Within HSE03, tetragonal Ta8Ag in #139 is found to have a volume of 18 Å³ per atom.

Within DFT (r2SCAN), Nb2TiMo in Fm-3m is found to have a volume of 17 Å³ per atom.

Within MS-B86bl, GaAl3As2Sb2 in P3m1 is found to have a volume of 27 Å³ per atom.

Within HSE03, wurtzite aluminum arsenide in #186 (2 GPa) is found to have a volume of 22 Å³ per atom. Experimentally, AlAs (F-43m) at ambient pressure has a volume of 22.67 Å³/atom (diffraction).